DFT results

* HfO2 (hafnia) (space group Pca2_1, No. 29), -0.75% biaxial strain in the (001) plane: HSE theoretical direct gap E_g,dir 6.222 eV [expt.: unstrained HfO2 (monoclinic, P21/c): smallest direct gap 5.61 eV (powder, 300 K, diffuse reflectance)]
* SrCu4As2 (space group R-3m, No. 166), -3% biaxial strain in the (0001) plane: MACE-MPA-0 (machine-learned potential) average volume per atom 16.6 Å³/atom [expt.: unstrained SrCu4As2 (R-3m): volume 17.08 Å³/atom (diffraction)]
* Ga4TeSeS2 (space group P3m1), -1% uniaxial strain along [1-100]: PBE+D3(BJ) average volume per atom 24.2 Å³/atom
* InGaS2 (space group P-3m1): LDA (remark: doubtful: it includes the strain energy of another functional's geometry) formation energy from the elements -0.63 eV atom⁻¹